Simulation summary

DFT-PBE predicts that Ni2P4Sr (Fddd) has an atomic volume of 17.0 Å3/atom. DFT-PBE gives Al3C2Fe10Zn3 (Pmm2) an atomic volume of 11.4 Å3/atom. DFT-r2SCAN predicts that Li2BeF4 (I-42d) has an atomic volume of 9.8 Å3/atom. In experiments on Li2BeF4 (R-3), the volume is 10.82 Å³/atom (diffraction). r2SCAN+rVV10 predicts that Rb2Se2 (P-62m) has an atomic volume of 38.1 Å3/atom. HSEsol predicts that Cs3S3Sb (P2_13) has an atomic volume of 38.0 Å3/atom. DFT-r2SCAN gives NiV3 (Pm-3n) (spin-unpolarized) an atomic volume of 12.4 Å3/atom. DFT-PBE predicts that D0a MoNi3 has an atomic volume of 11.9 Å3/atom. In the lab, MoNi3 (Pmmn) shows a volume of 11.90 Å³/atom (diffraction). DFT-PBE gives La2RuI2 (P-3m1) an atomic volume of 38.1 Å3/atom. PBE+U predicts that CrFe4LiO8 (C2/m) has an atomic volume of 10.6 Å3/atom. PBE+U predicts that AgCoF5 (C2/c) has an atomic volume of 14.8 Å3/atom. Experiment gives AgCoF5 (C2/c) a volume of 13.41 Å³/atom (293 K, diffraction). DFT-r2SCAN gives Cl6K2LiTl (Fm-3m) an atomic volume of 26.6 Å3/atom. DFT-r2SCAN predicts that Mn4O8Rb (C2/m) has an atomic volume of 10.8 Å3/atom. r2SCAN+U predicts that Ce2YbHfO6 (P21/c) has an atomic volume of 14.3 Å3/atom. DFT-r2SCAN predicts that B2Ba3O12Ti3 (P-62m) has an atomic volume of 12.8 Å3/atom. In the lab, B2Ba3O12Ti3 (P-62m) shows a volume of 13.03 Å³/atom (diffraction). DFT-r2SCAN predicts that GdRu2Si2 (I4/mmm) has an atomic volume of 16.7 Å3/atom. r2SCAN+rVV10 predicts that trivanadium tetrasulfide (V3S4) (C2/m) has an atomic volume of 16.4 Å3/atom. Experimentally, it has a volume of 15.62 Å³/atom (diffraction). DFT-r2SCAN gives CaN4Nb2Zr (Pnnm) an atomic volume of 11.5 Å3/atom. r2SCAN+rVV10 gives TlPrHgTe3 (Pnma) an atomic volume of 33.7 Å3/atom. r2SCAN+D4 predicts that mercuric oxide (HgO) (Ibca) has an atomic volume of 17.1 Å3/atom. As measured, HgO (Imm2) has a volume of 16.13 Å³/atom (diffraction). r2SCAN+rVV10 gives As2Sb2ThU (I4mm) an atomic volume of 25.7 Å3/atom. DFT-PBE gives β-LiPb (Pm-3m) an atomic volume of 22.8 Å3/atom. As measured, it has a volume of 21.84 Å³/atom (diffraction). DFT-r2SCAN gives BeK4MgO12Si4 (I-4) an atomic volume of 18.0 Å3/atom. DFT-r2SCAN predicts that RbAlW2O8 (P-1) has an atomic volume of 14.3 Å3/atom. DFT-PBE gives BiF6Sc (Imma) an atomic volume of 24.7 Å3/atom. DFT-r2SCAN predicts that Cs2F6KY (P2_1/c) has an atomic volume of 21.0 Å3/atom. Experiment gives Cs2F6KY (Fm-3m) a volume of 21.06 Å³/atom (diffraction). r2SCAN+U predicts that Sr2VO4 (I4/mmm) has an atomic volume of 13.2 Å3/atom. r2SCAN+rVV10 predicts that B2H6 (P21/c) has an atomic volume of 8.7 Å3/atom. Measurements on it find a volume of 9.92 Å³/atom (diffraction). r2SCAN+rVV10 predicts that Ba4I5Sb (Immm) has an atomic volume of 47.9 Å3/atom. DFT-r2SCAN predicts that Fe4LuSi2 (P4_2/mnm) (spin-unpolarized) has an atomic volume of 12.6 Å3/atom. DFT-PBE predicts that ISSm (Pca2_1) has an atomic volume of 30.2 Å3/atom. As measured, ISSm (R-3m) has a volume of 32.46 Å³/atom (diffraction). DFT-r2SCAN predicts that Li2Sn5 (P4/mbm) has an atomic volume of 23.5 Å3/atom. Experimentally, Li2Sn5 (P4/mbm) has a volume of 23.56 Å³/atom (diffraction). DFT-r2SCAN predicts that Ni4AlSi (P21/m) has an atomic volume of 10.9 Å3/atom.